Calculated properties

the strontium chromium arsenide SrCr2As2 (I4/mmm, tetragonal) (+3.6% [001] uniaxial strain) was studied in r²SCAN (remark: doubtful: it relaxed to a cell whose proportions differ from the given one's by over 8%), where its density of states within about 0.2 eV of the Fermi energy equals 0.689 states/eV per atom, its largest single-site spin moment (m_max) equals 3.390 Bohr magnetons, its strain energy Es equals 0.642 meV/atom and its stress along the uniaxial loading direction (positive for tension) equals 0.271 GPa. Experiment gives SrCr2As2 (I4/mmm) an ordered moment of 1.9 μB (for Cr, give or take 0.1, at 12 K, by neutron diffraction, on a polycrystal).